Simulation summary

TaV₂C [P4/nmm] by DFT (r2SCAN) => calculated bandgap energy 0.00 eV
Rb₂TiTeO₆ [Fm-3m] by hybrid DFT (HSE06) => calculated bandgap energy 2.68 eV
tritin tetroxide [P2₁/c] by hybrid DFT (HSE06) => calculated bandgap energy 2.76 eV [measured: Sn3O4 (P21/c): band gap 2.61 eV (nanostructure, diffuse reflectance)]
cobalt pyrophosphate [P2₁/c] by r²SCAN+U => calculated bandgap energy 3.75 eV
Mg2In2S5 [P-3m1] by hybrid DFT (HSE06) => calculated bandgap energy 2.16 eV
MgSb₂Te₄ [R-3m] by DFT (r2SCAN) => calculated bandgap energy 0.79 eV
Tm₂C₂Te [C2/c] by r²SCAN+rVV10 (remark: 4f levels left out) => calculated bandgap energy 0.00 eV
Al₂TeS₂ [Cc] by hybrid DFT (HSE06) => calculated bandgap energy 2.37 eV
Ti₂GaAl [P4/mmm] by hybrid DFT (HSE06) => calculated bandgap energy 0.00 eV
NdMoBO₆ [P2₁/c] by r²SCAN+D4 (remark: 4f levels left out) => calculated bandgap energy 3.93 eV
Al₂Te₄O₁₁ [P2₁/c] by hybrid DFT (HSE06) => calculated bandgap energy 4.07 eV
CaMg₂P₂ [P-3m1] by GW (G0W0@r²SCAN) => calculated bandgap energy 2.62 eV
thallium(III) arsenate [I4₁/a] by r²SCAN+rVV10 => calculated bandgap energy 0.73 eV
Bi₃SbTe₆ [P2₁/m] by hybrid DFT (HSE06) => calculated bandgap energy 0.91 eV
BiTa₇O₁₉ [P-6c2] by DD-RSH-CAM with spin-orbit coupling => calculated bandgap energy 4.87 eV
wurtz-stannite Ag₂HgGeS₄ [Pmn2₁] by DD-r²SCANH with spin-orbit coupling => calculated bandgap energy 1.47 eV
MgHgSe₂ [I-42d] by DD-r²SCANH with spin-orbit coupling => calculated bandgap energy 1.94 eV
chekhovichite (Bi₂Te₃O₈(TeO₃)) by hybrid DFT (HSE06) => calculated bandgap energy 4.06 eV
GaAlN₂ [P3m1] by hybrid DFT (HSE06) => calculated bandgap energy 4.21 eV
α-Al2O3 [R-3c] by hybrid DFT (HSE06) => calculated bandgap energy 8.14 eV [measured: band gap 8.7 eV (α, single crystal)]
wurtzite-derived zinc antimony nitride, start: HSE06 by G0W0@HSE06 with spin-orbit coupling => calculated bandgap energy 1.84 eV [measured: Zn2SbN3 (alloy, P63mc): band gap 1.55 eV (film, 4.25 K, near-band-edge photoluminescence)]
Sc₅Se₄ [I4/m] by DFT (r2SCAN) => calculated bandgap energy 0.00 eV
zinc-blende ZnSe by hybrid DFT (HSE06) => calculated bandgap energy 2.33 eV [measured: band gap 2.71 eV (zincblende, 300 K)]
Li₅AsS₄Br₂ [Amm2] by DD-RSH-CAM with spin-orbit coupling => calculated bandgap energy 4.38 eV